First-principles data

With r2SCAN meta-GGA, we obtain for NiAs-type TiSb (without spin polarization) a volume of 22.0 Å³/atom. When TiSb (P63/mmc) is measured, the volume is 22.91 Å³/atom (diffraction).
Calculations on Fe2MnAl (I4/mmm) with r2SCAN meta-GGA yield a volume of 12.7 Å³/atom.
Calculations on SrGeSe2 (Cc) with r²SCAN+rVV10 yield a volume of 28.7 Å³/atom.
With r²SCAN+rVV10, we obtain for AgPdO2 (P2/m) a volume of 12.9 Å³/atom.